compound; symmetry; system; experiment; theory; remark; result
Cd2Zn6S5Te3; P3m1; neutral O interstitial, 48-atom cell; -; PBEsol; -; "theoretical widest gap in the density of states around E_F 0.226 eV; theoretical energy gap between occupied and unoccupied states 0.226 eV"
LaHS2; P21/m; -; -; ωB97X; -; "theoretical widest gap in the density of states around E_F 8.215 eV; theoretical energy gap between occupied and unoccupied states 8.215 eV"
NaH4AsO5; P21/m; N substituting for O (next to 1 As and 3 H), 5% N; -; r²SCAN+SOC; doubtful: the cells may differ in a second way, such as a distortion that only some of them made, so their differences needn't come from the stated change; "theoretical widest gap in the density of states around E_F 3.941 eV; theoretical energy gap between occupied and unoccupied states 0.410 eV"
In8SeS7; #6; bromine substituting for sulfur (BrS) (site 1 of 7), substituted fraction x = 1/14; -; r2SCAN; -; "theoretical widest gap in the density of states around E_F 1.119 eV; theoretical energy gap between occupied and unoccupied states 0.000 eV"
MgCN2; R-3m; Y substituting for Mg, 1 in 16; -; HSEsol; doubtful: the k-mesh, or the interpolation on it, may be too coarse; "theoretical widest gap in the density of states around E_F 4.262 eV; net spin magnetisation per cell 1 μB; max. atomic spin moment m_s 0.287 μB"
orthorhombic magnesium germanium nitride; #33; silver substituting for magnesium (AgMg), substituted fraction x = 1/8; MgGeN2 (Pna21): band gap 4.28 eV (film, optical transmittance); HSEsol; -; "theoretical widest gap in the density of states around E_F 2.248 eV; theoretical energy gap between occupied and unoccupied states 0.892 eV; net spin magnetisation per cell 1 μB; max. atomic spin moment m_s 0.306 μB"
In3Al3P5Sb; #8; -; -; LDA; -; "theoretical widest gap in the density of states around E_F 0.660 eV; theoretical energy gap between occupied and unoccupied states 0.660 eV"
Y3Sc2AlN6; C2/m; -; -; r²SCAN+D3(BJ)-ATM; -; "theoretical widest gap in the density of states around E_F 0.599 eV; theoretical energy gap between occupied and unoccupied states 0.599 eV"